Calculated properties

crystal & symmetry & system & method & result & experimental value \\
\hline
ScGeSbTe$_{4}$ & Pnma & - & r²SCAN & density 5.34 g/cm³; energy above competing phases 36 meV/atom; cohesive energy 3.34 eV/atom & - \\
Ca$_{2}$(O$_{2}$)F$_{2}$ & P2$_{1}$/m & - & HSE06 & computed band gap 5.11 eV & - \\
Pd$_{12}$P$_{2}$H$_{5}$ & P4mm & - & anisotropic Eliashberg theory in PBEsol & superconducting temperature by anisotropic Eliashberg theory 2.0 K & - \\
Pt$_{2}$SnSiSe$_{2}$ & P2$_{1}$ & temperature: 900, bands: hse06, carriers: holes, doping: 19 & AMSET without the carriers' screening of phonons (r2SCAN's bands fitted to HSE06's, with spin-orbit coupling) & mobility of holes at 900 K by AMSET 66 cm²/(V s); mobility of holes at 900 K by AMSET along the second-best axis 48 cm²/(V s); share of polar phonons in the pure crystal's scattering of holes at 900 K 89 %; rate at which polar phonons scatter holes in the pure crystal at 900 K 49.8 per ps; mobility with 10¹⁹ holes per cm³ at 900 K by AMSET 57 cm²/(V s); conductivity with 10¹⁹ holes per cm³ at 900 K by AMSET 92 S/cm & - \\
Mg$_{2}$W$_{3}$O$_{8}$ & P6$_{3}$mc & - & r²SCAN & bulk modulus 187 GPa & - \\
rutile-type ZrO$_{2}$ & - & temperature: 300 & r²SCAN & lattice thermal conductivity along c at 300 K by the Boltzmann equation in r2SCAN 23.38 W/(m K) & ZrO2 (cubic, Fm-3m): thermal conductivity = 2 W/(m K) (ceramic) \\
Ca$_{4}$AgO$_{5}$ & I4/m & - & r2SCAN, from the optical spectrum & plasma energy of the free electrons 2.07 eV & - \\
Sr3Nb3Mo4S14F3 & P-6 & - & r²SCAN & net magnetic moment 0.00 μB/atom & - \\
GeSeS & Pmmn & - & HSE06 with spin-orbit coupling where it matters & mean electron effective mass 0.21 m_e & - \\
Zn$_{5}$Te$_{4}$Se & P3m1 & - & r²SCAN & computed Kane energy of the transition across the least direct gap 0.76 eV & - \\
Cs$_{6}$K$_{4}$Pd$_{3}$Pt$_{2}$C$_{10}$ & Cm & temperature: 300 & HSE06 & lattice thermal conductivity in its best direction at 300 K by the Boltzmann equation in HSE06 4.29 W/(m K); mean lattice thermal conductivity with one isotope of each element at 300 K by the Boltzmann equation in HSE06 1.81 W/(m K); share of the heat-carrying phonons' scattering that is by four-phonon collisions at 300 K by the Boltzmann equation in HSE06 21.0 %; free path beyond which half of the heat is carried at 300 K by the Boltzmann equation in HSE06 6.8 nm; lattice thermal conductivity along a at 300 K by the Boltzmann equation in HSE06 2.63 W/(m K); lattice thermal conductivity along b at 300 K by the Boltzmann equation in HSE06 0.60 W/(m K) & - \\
Ni$_{2}$Al$_{2}$GeSi & Pnma & compare: mixture & RPBE against the same mixture relaxed again & energy in RPBE above the mixture of its competing phases 37 meV per atom & - \\
SnGeAs2 & R3m & - & r2SCAN+rVV10 & bulk modulus 35 GPa & - \\
HfTe & P$\bar{6}$m2 & - & GGA-PBEsol & formation energy -0.75 eV/atom & - \\
C$_{14}$H$_{24}$(021) slab & C2/m & - & r2SCAN+rVV10 & surface energy 0.07 J/m2 & - \\
Y3SnSe2 & P-3m1 & - & r²SCAN & ratio of the second-greatest to the greatest of the three principal plasma energies 1; share of sunlight that a flat surface absorbs 57 %; transmittance of daylight through a film 200 nm thick 0.00 %; plasmonic quality −ε1/ε2 at 555 nm 0.00; reflectance at 555 nm 34 %; contrast of the reflectance between polarisations at 555 nm 5 points & - \\
TlGaSi2O6 & P1 & temperature: 300 & HSE06 & lattice thermal conductivity along c at 300 K by the Boltzmann equation in HSE06 1.10 W/(m K) & - \\
rock-salt DyS & - & - & r²SCAN & spread of the superconducting gap over the Fermi surface in r2SCAN 59 %; coherence length without defects in r2SCAN 224 nm; London penetration depth without defects in r2SCAN 36 nm; product of λ and the phonons' mean square energy in r2SCAN 195 meV²; logarithmic mean energy of the phonons that couple in r2SCAN 11.7 meV; depairing current density without defects 34 MA/cm² & - \\
GaAlS$_{3}$(10$\bar{1}$) slab & Cc & - & r²SCAN & surface energy 0.56 J/m2 & - \\
K$_{3}$B$_{2}$As$_{3}$ & Cmcm & - & HSE06 & computed least direct gap 1.84 eV; density 2.67 g/cm³; energy above competing phases 159 meV/atom & - \\
NaGeNbO$_{5}$ & P2$_{1}$/c & - & HSE06 & computed least direct gap 4.87 eV; computed band gap with spin-orbit coupling 4.87 eV & - \\
B$_{2}$O$_{3}$ & Pbcn & temperature: 300, bands: hse06, doping: 19 & Boltzmann transport with scattering in proportion to the density of states (r2SCAN's bands fitted to HSE06's, with spin-orbit coupling) & Seebeck coefficient with 10¹⁹ electrons per cm³ at 300 K, with scattering in proportion to the density of states -190 μV/K; Seebeck coefficient with 10¹⁹ holes per cm³ at 300 K, with scattering in proportion to the density of states 531 μV/K & - \\
alpha-AlF$_{3}$ & R$\bar{3}$c & - & DD-RSH-CAM & computed band gap 15.49 eV & band gap = 11.0 eV (approximate value) \\
CdZn$_{2}$Ge$_{3}$As$_{2}$P$_{4}$ & I$\bar{4}$2d & - & r²SCAN & volume 21.6 Å³/atom & - \\
MgMoO4 & P-1 & - & r2SCAN+U & formation energy -2.40 eV/atom & MgMoO4 (monoclinic, C2/m): formation enthalpy = -1400.4 kJ/mol (298 K) \\
Li$_{4}$Nd$_{3}$Ge$_{4}$ & Immm & - & r²SCAN & density 5.59 g/cm³; energy above competing phases -10 meV/atom; states at Fermi level 0.23 per eV per atom & - \\
LiTaO$_{2}$ & R3m & - & HSE06 & net magnetic moment 0.00 μB/atom & - \\
Cs$_{2}$InSb$_{2}$ & Pnma & temperature: 300 & Boltzmann equation in r2SCAN+rVV10 & mean lattice thermal conductivity in r2SCAN with dispersion forces at 300 K 0.28 W/(m K); lattice thermal conductivity in its worst direction at 300 K by the Boltzmann equation in r2SCAN 0.24 W/(m K); ratio of the best direction's lattice thermal conductivity to the worst's at 300 K by the Boltzmann equation in r2SCAN 1.30; mean width of the phonons, as a share of their frequency, at 300 K by the Boltzmann equation in r2SCAN 3.37 %; share of the lattice thermal conductivity that is tunnelling between modes at 300 K by the Boltzmann equation in r2SCAN 32.83 % & - \\
BaLaCu$_{2}$O$_{6}$(211) slab & Fm$\bar{3}$m & - & r²SCAN & work function 5.60 eV & - \\
RbTaO$_{3}$ & Pm$\bar{3}$m & - & a learned potential, on a structure that the potential relaxed and DFT didn't & volume by a learned potential, on a structure that it relaxed and DFT didn't 12.96 Å³ per atom; formation energy by a learned potential, on a structure that it relaxed and DFT didn't -2.862 eV per atom; energy above rivals by a learned potential, on a structure that it relaxed and DFT didn't 7 meV per atom & RbTaO3 (C2/m): volume = 16.53 Å³/atom (diffraction) \\
LiY3S4 & Pm-3m & - & r²SCAN & density 4.04 g/cm³; energy above competing phases -18 meV/atom; cohesive energy 5.45 eV/atom; states at Fermi level 0.21 per eV per atom & - \\
HfTiNb$_{4}$O$_{8}$N$_{4}$ & Pc & - & HSE06 & formation energy -2.35 eV/atom & - \\